DFT results

| compound | space group | system | functional | remark | result | expt. |
|---|---|---|---|---|---|---|
| MoTiSe2Te2 | P3m1 | at 1.5 GPa | r²SCAN+rVV10 | - | unit-cell parameter a 3.517 Å; cell parameter along the c axis 12.93 Å; ρ 6.680 g/cc; average nearest-neighbour interatomic distance 2.603 Å; mean bond length between the Mo site and its 6 nearest neighbours 2.650 Å | - |
| Ag1 Co8 Ni1 | P3m1 | (11-20) biaxial strain, ε = +3% | DFT-PBEsol | - | computed energy gap 0.00 eV | - |
| Hf4 Pt1 Se6 Te4 | P3m1 | - | DFT (LDA) | - | computed energy gap 0.00 eV | - |
| A15 V3Sb | Pm-3n | - | DFT (r2SCAN) | - | average volume per atom 14.8 Å³/atom | volume = 15.07 Å³/atom (diffraction) |
| Al2 Co2 Rh1 Ru1 Ti2 | P-4m2 | - | DFT-PBEsol | - | D(E) averaged from about 0.2 eV below to about 0.2 eV above EF 0.498 states/eV per atom; spin polarization around the Fermi energy 6.47 %; largest local spin magnetic moment μ_spin 0.281 μB | - |
| Ca6 Cd2 N1 | Fm-3m | (111) biaxial strain, ε = +0.5% | DFT-PBEsol | - | average volume per atom 27.8 Å³/atom | - |
| Cd1 Cu2 S4 Sn1 | Aem2 | - | SevenNet-l3i5 (machine-learned potential) | - | ΔEf -0.36 eV atom⁻¹ | - |
| Zr4NiSi4 | C2/m | - | OFR2 | - | computed energy gap 0.00 eV | - |
| BaYCu2Si2 | P-3m1 | - | DFT-PBEsol | - | ΔEf -0.51 eV atom⁻¹ | - |
| B4 Fe1 Pd3 | Pmm2 | parallel (FM) spin order | MS-B86bl | - | net magnetization 0.22 Bohr magnetons per atom | - |
| C6H4ClNO | P21 | - | HSE06+D3(BJ) | - | computed energy gap 2.13 eV | - |
| Mo2 Nb4 Ta3 | P-3m1 | at 6 GPa | DFT-PBEsol | - | computed energy gap 0.00 eV | - |
| Hg1 S4 Te2 Zn5 | R3 | - | DD-r²SCANH | - | computed minimum direct band gap 1.785 eV | - |
| Gd2CN2O2 | P-3m1 | +0.75% biaxial strain in the (0001) plane | hybrid DFT (HSE06) | - | net magnetization 2.00 Bohr magnetons per atom | - |
| C10H8Br2Cl2N2Pd | P-1 | at 1 GPa | r²SCAN+D3(BJ)-ATM | doubtful | average electron effective mass 7.00 m₀ | - |
| Lu3ScHfN4 | Cm | +4.5% shear strain between [010] and [100] | WC | - | D(E) averaged from about 0.2 eV below to about 0.2 eV above EF 0.301 states/eV per atom | - |